When Nb3TaB3C in Cm is calculated with r2SCAN, the ΔEf is -0.63 eV per atom.
We ran PET-OMat-S+D3(BJ) (machine-learned potential) on guanajuatite (Bi2Se3) and found that its ΔEf is -0.38 eV per atom. In experiments on Bi2Se3 (R-3m), the formation enthalpy is -139 kJ/mol (at 298 K, by electromotive force measurements).